Calculated properties

Si2S3Se [Cm, no. 8], O substitutional on S (site 1 of 3), 16.7% O doping by HSE06+D3 -> lattice constant a 11.87 Å, lattice constant b 5.468 Å, lattice constant c 5.586 Å, mean distance from the doped site to its 2 nearest neighbours 1.661 Å, change in volume per atom -2.536 %
Mo3Zn [Pm-3n] by r2SCAN meta-GGA -> lattice constant a 4.930 Å
Y6As5S [C2/m, no. 12], La substitutional on Y (site 2 of 2), 1 of 18 replaced by DFT (PBEsol) -> lattice constant a 7.019 Å, lattice constant b 12.14 Å, lattice constant c 7.018 Å, mean distance from the doped site to its 6 nearest neighbours 2.928 Å, change in volume per atom 1.140 %
ε-InSe [P-6m2], Mn substituting for In (site 1 of 2), 1 in 16 by r2SCAN+D3(BJ) -> lattice constant a 4.035 Å, lattice constant c 16.61 Å, mean distance from the doped site to its 4 nearest neighbours 2.555 Å, change in volume per atom -0.969 %
Co3Ir2 [I4/mmm, no. 139] by DFT (PBEsol) -> lattice constant a 2.635 Å, lattice constant c 17.29 Å, density 15.53 g/cm³, mean distance to the nearest neighbour 2.495 Å, shortest distance between two atoms 2.435 Å
ZnSnSe2 [Pmmn, no. 59] by r2SCAN meta-GGA -> lattice constant a 4.206 Å, lattice constant b 4.207 Å, lattice constant c 12.32 Å
Zn2Cu5Au [Pbam, no. 55] by r2SCAN meta-GGA -> lattice constant a 5.217 Å, lattice constant b 10.44 Å, lattice constant c 3.741 Å
Sc2BiTe [C2/m] by r2SCAN meta-GGA -> lattice constant a 7.290 Å, lattice constant b 4.209 Å, lattice constant c 7.286 Å, density 6.719 g/cm³, mean distance to the nearest neighbour 2.970 Å, mean distance from Te to its 6 nearest neighbours 2.986 Å
SnCdPb2Te4 [P2/m, no. 10] by r2SCAN meta-GGA -> lattice constant a 7.778 Å, lattice constant b 4.513 Å, lattice constant c 7.842 Å, β of the conventional cell 109.5 °
WPO5 [C2/c, no. 15] by r2SCAN meta-GGA -> lattice constant a 7.112 Å, lattice constant b 7.858 Å, lattice constant c 7.272 Å
CdKCO3F [P-6c2, no. 188], Rb substitutional on K, 1 of 6 replaced by r2SCAN meta-GGA -> lattice constant a 5.139 Å, lattice constant c 8.933 Å, mean distance from the doped site to its 9 nearest neighbours 2.930 Å, change in volume per atom 0.924 %
Rh3ZrB [Pm-3m, no. 221], Ti substitutional on Zr, 12.5% Ti doping by r2SCAN meta-GGA -> lattice constant a 4.102 Å, mean distance from the doped site to its 12 nearest neighbours 2.860 Å, change in volume per atom -0.599 %
AlN [Fm-3m], Cr substituting for Al, 1 in 27 by r2SCAN meta-GGA -> lattice constant a 4.043 Å, mean distance from the doped site to its 6 nearest neighbours 2.053 Å, change in volume per atom 0.406 %
cubic potassium niobate by HSE06 hybrid DFT -> lattice constant a 3.980 Å, density 4.741 g/cm³, mean distance to the nearest neighbour 2.155 Å, mean distance from Nb to its 6 nearest neighbours 1.990 Å [observed: a = 4.02 Å (E2_1 (perovskite type), listed as cubic, diffraction), density = 4.634 g/cm³ (cubic perovskite, calculated from crystal structure)]
CaLiCl3 [R3c, no. 161], Sr substitutional on Ca, 1 of 6 replaced by HSE06 hybrid DFT -> lattice constant a 6.737 Å, lattice constant c 18.39 Å, mean distance from the doped site to its 6 nearest neighbours 2.883 Å, change in volume per atom 1.655 %
AlInO2 [R-3m, no. 166] by r2SCAN meta-GGA -> lattice constant a 2.897 Å, lattice constant c 19.35 Å
Cd3PbSe2Te2 [Cm, no. 8], P substitutional on Se (4-fold site), 1 of 8 replaced by r2SCAN meta-GGA -> lattice constant a 16.61 Å, lattice constant b 4.482 Å, lattice constant c 7.730 Å, mean distance from the doped site to its 4 nearest neighbours 2.568 Å, change in volume per atom -0.017 %
CrPS4 [C2/m], As substituting for P, 1 in 6 by r2SCAN+rVV10 -> lattice constant a 10.95 Å, lattice constant b 7.268 Å, lattice constant c 6.154 Å, mean distance from the doped site to its 4 nearest neighbours 2.181 Å, change in volume per atom 0.657 %
Zn4Au3MgBa2 [P-4m2, no. 115], Ag substitutional on Mg, 1 of 4 replaced by r2SCAN meta-GGA -> lattice constant a 4.490 Å, lattice constant c 11.38 Å, mean distance from the doped site to its 4 nearest neighbours 2.640 Å, change in volume per atom -0.435 %
Cs3RbTe2 [P-4m2] by r2SCAN meta-GGA -> lattice constant a 6.273 Å, lattice constant c 8.867 Å
rock-salt MgS [Fm-3m] by DFT (PBEsol) -> lattice constant a 5.179 Å, density 2.696 g/cm³, mean distance to the nearest neighbour 2.589 Å, mean distance from S to its 6 nearest neighbours 2.589 Å [observed: a = 5.19 Å (NaCl, 298 K), density = 2.68 g/cm³ (pycnometry)]
TaNi2P2, (11-20) film, about 15 Å thick (on the ordered crystal's own axes) by DFT (PBEsol) -> lattice constant a 5.722 Å, lattice constant b 6.327 Å, mean distance to the nearest neighbour 2.229 Å, height between the outermost atoms 13.06 Å
Sn2Ti2TaSe10 [P3m1, no. 156], As substitutional on Se (site 9 of 10), 1 of 30 replaced by r2SCAN+D3(BJ) -> lattice constant a 3.645 Å, lattice constant c 30.85 Å, mean distance from the doped site to its 3 nearest neighbours 2.660 Å, change in volume per atom -0.259 %
Mo3W2Ta3 [R-3m, no. 166] by r2SCAN meta-GGA -> lattice constant a 9.069 Å, lattice constant c 5.534 Å
Co4La2Ba2O11 [Pmmm, no. 47] by DFT (PBEsol) -> lattice constant a 3.794 Å, lattice constant b 7.529 Å, lattice constant c 7.895 Å
Sr4Nb3O10 [I4/mmm], Y substituting for Sr (9-fold site), 1 in 8 by r2SCAN meta-GGA -> lattice constant a 4.042 Å, lattice constant c 28.40 Å, change in volume per atom -0.775 %
güggenite (Cu2MgO3) by r2SCAN meta-GGA -> lattice constant a 4.017 Å, lattice constant b 9.358 Å, lattice constant c 3.180 Å [observed: a = 4, b = 9.35, c = 3.19 Å (diffraction, on the paper's own axes)]
cubic perovskite BaNbO3 [Pm-3m], Cd substituting for Nb, 1 in 8 by r2SCAN meta-GGA -> lattice constant a 4.130 Å, mean distance from the doped site to its 6 nearest neighbours 2.218 Å, change in volume per atom 2.216 %
Zn4RuHf5 [P4/mmm, no. 123], Ti substitutional on Hf (site 1 of 3), 1 of 20 replaced by r2SCAN meta-GGA -> lattice constant a 3.257 Å, lattice constant c 16.37 Å, mean distance from the doped site to its 8 nearest neighbours 2.757 Å, change in volume per atom -0.636 %
Bi2RbCsS4 [C2, no. 5] by r2SCAN meta-GGA -> lattice constant a 9.256 Å, lattice constant b 10.07 Å, lattice constant c 7.200 Å, density 4.391 g/cm³, mean distance to the nearest neighbour 2.768 Å, β of the conventional cell 120.5 °
NaAg2PS4 [I-42m], Si substituting for P, 1 in 4 by r2SCAN meta-GGA -> lattice constant a 6.245 Å, lattice constant c 9.146 Å, mean distance from the doped site to its 4 nearest neighbours 2.124 Å, change in volume per atom -0.692 %
Ni2SiO4 [Fd-3m], Nb substituting for Si, 1 in 4 by r2SCAN meta-GGA -> lattice constant a 8.161 Å, mean distance from the doped site to its 4 nearest neighbours 1.888 Å, change in volume per atom 4.514 %